Computed values

Crystal & Space group & System & Functional & Remark & Result & expt. \\
\hline
cesium cadmium sulfide (Cs$_2$CdS$_2$) & Ibam, no. 72 & - & DFT (r2SCAN) & - & ΔE$_f$ -1.2 eV per atom & - \\
Au & Fm-3m & - & AM05 & - & N(E) within ~0.2 eV of E$_F$ 0.283 states/eV per atom; mean magnitude of the group velocity on the Fermi surface 13.40 10⁵ m/s; intraband plasma frequency ω$_p$ (isotropic average) 8.962 eV; ρ × λ (directional average) 8.334 10⁻¹⁶ Ω m² & plasma energy 8.45 eV (Drude fit to optical data) \\
α-nitrogen (N) & - & at 4.5 GPa & r²SCAN+D3(BJ) & doubtful: two programs disagree under rVV10 & lowest optical-branch frequency at the BZ center (negative for an imaginary mode) 60.49 cm⁻¹ & - \\
Li₂RbAs & Fm3̄m, no. 225 & - & DFT-PBEsol & without LO-TO splitting & ω$_{max}$(Γ) 243 cm⁻¹ & - \\
potassium cadmium oxide (K$_6$Cd$_3$O) & C2/m, no. 12 & - & DFT-PBEsol & - & ΔE$_f$ -0.3 eV per atom & - \\
Ca2 F2 Te1 & I4/mmm, no. 139 & - & DFT (r2SCAN) & doubtful: two programs disagree under PBEsol & c-axis lattice thermal conductivity at room temperature 3.290 W m⁻¹ K⁻¹ & - \\
titanium tungsten oxide (TiW$_2$O$_8$) & P-3m1, no. 164 & - & rVV10 & - & hole conductivity effective mass (directional harmonic mean) 3.434 m_0 & - \\
Cu2InFeSe4 & I-42m & - & DFT (r2SCAN) & - & lowest optical-branch frequency at the BZ center (negative for an imaginary mode) 61.78 cm⁻¹ & - \\
Hf3 Pt1 S3 Se5 & P3m1, no. 156 & - & r²SCAN+rVV10 & - & lowest optical-branch frequency at the BZ center (negative for an imaginary mode) 16.42 cm⁻¹ & - \\
C4 Si3 Ti1 & Amm2, no. 38 & +2.25% uniaxial strain along [010] & GLLB-SC & doubtful: the k-points may have missed a band edge, or a crossing of bands & calculated minimum direct band gap 2.665 eV & - \\
cesium rubidium gold bromide (CsRbAuBr) & F-43m, no. 216 & - & DFT-PBEsol & without LO-TO splitting & ω$_{max}$(Γ) 74 cm⁻¹ & - \\
SnIrF6 & R-3 & on the lattice of PbIrF6 & DFT-PBEsol & doubtful & spin polarization ratio near the Fermi energy -74.03 % & - \\
intermetallic Nb$_2$Ni$_3$ & Immm, no. 71 & - & DFT-PBEsol & - & N(E) within ~0.2 eV of E$_F$ 0.795 states/eV per atom; G$_{VRH}$ 72.30 GPa; VRH Young's modulus 195.1 GPa; VRH Poisson's ratio 0.349; polycrystalline longitudinal sound velocity 5.844 km s⁻¹; aggregate shear-wave velocity V$_S$ 2.811 km s⁻¹ & Nb2Ni3 (amorphous): Young's modulus 125 GPa \\
Pb4S2SeTe & P4mm & - & DFT (r2SCAN) & - & calculated VBM–CBM gap 0.6 eV & - \\
RuNi3Si8 & Pm-3m & +1.6% biaxial strain in the (001) plane & DFT-PBEsol & - & N(E) within ~0.4 eV of E$_F$ 0.247 states/eV per atom; mean in-plane stress (negative in compression) 2.423 GPa & - \\
B1 Cu1 O2 & C2/c, no. 15 & - & r²SCAN+D3(BJ) & - & calculated VBM–CBM gap 2.2 eV & - \\
wurtzite AlN & P63mc & -3.6% biaxial strain in the (10-10) plane & DFT (r2SCAN) & without LO-TO splitting & ω$_{max}$(Γ) 786 cm⁻¹ & AlN (F-43m): highest zone-centre phonon 646 cm⁻¹ (film, infrared spectroscopic ellipsometry) \\
magnesium scandium oxide (MgSc$_3$O) & Pm-3m, no. 221 & +4.5% shear strain between [110] and [001] & DFT (r2SCAN) & without LO-TO splitting & ω$_{max}$(Γ) 413 cm⁻¹ & - \\
cadmium peroxide & Pa-3, no. 205 & on the lattice of MgO2 & DFT (r2SCAN) & - & mean nearest-neighbour distance 1.640 Å; ⟨d$_{NN}$⟩ (Cd site, 6-fold coordination) 2.086 Å & - \\
barium tin nitride (BaSnN$_2$) & I-42d, no. 122 & - & rSCAN & - & effective mass of electrons 0.32 m_0 & - \\
lanthanum tin selenide (La$_2$SnSe$_4$) & C2/m, no. 12 & - & HISS+SOC & - & calculated minimum direct band gap 2.002 eV & - \\
magnesium lead selenide (MgPb$_2$Se$_3$) & P-3m1, no. 164 & - & DFT-PBEsol & - & cell length a 4.157 Å; c 10.31 Å; density 7.269 g cm⁻³; mean nearest-neighbour distance 2.907 Å; shortest bond length from Mg to its first coordination sphere 2.796 Å; longest Mg–neighbour distance in the first coordination sphere 2.796 Å & - \\
K2TiWN4 & I-4 & - & DFT (r2SCAN) & - & ΔE$_f$ -1.0 eV per atom & - \\
beryllium zinc selenide (Be$_3$ZnSe$_4$) & P-43m, no. 215 & +1.5% biaxial strain in the (110) plane & DFT-PBEsol & - & E(ε) − E(0) 3.765 meV atom⁻¹; mean in-plane stress (negative in compression) 2.325 GPa & - \\
N8 Si5 Zr1 & F-43m, no. 216 & - & HSE06+BSE & - & index of refraction at 589 nm (excitons included) 2.507 & - \\
Hf4CN3 & P4/mmm & - & hybrid DFT (HSE06) & - & N(E) within ~0.2 eV of E$_F$ 0.227 states/eV per atom & - \\
scandium indium gallium nitride (ScIn$_3$GaN$_5$) & R3m, no. 160 & -2.25% biaxial strain in the (0001) plane, other dimensions held & DFT-PBEsol & - & E(ε) − E(0) 16.30 meV atom⁻¹; mean in-plane stress (negative in compression) -8.450 GPa & - \\
titanium palladium boride (Ti$_2$PdB$_2$) & Cmmm, no. 65 & - & hybrid DFT (HSE06) & - & ΔE$_f$ -0.9 eV per atom & - \\
intermetallic BaPtAu$_4$ & Cmmm, no. 65 & - & DFT-PBEsol & - & polycrystalline longitudinal sound velocity 3.456 km s⁻¹; aggregate shear-wave velocity V$_S$ 1.732 km s⁻¹; θ$_D$^el 210.2 K & - \\
lithium beryllium phosphide (LiBeP) & F-43m, no. 216 & - & DD-r²SCANH & - & calculated VBM–CBM gap 2.1 eV & - \\
At1 La3 O4 & P4/mmm, no. 123 & - & PET-MAD-S 1.6 (machine-learned potential) & without LO-TO splitting & ω$_{max}$(Γ) 481 cm⁻¹ & - \\
intermetallic Fe$_2$Pt & Fd-3m, no. 227 & - & EAM (force field) & - & cell volume per atom 12 Å^3/atom & - \\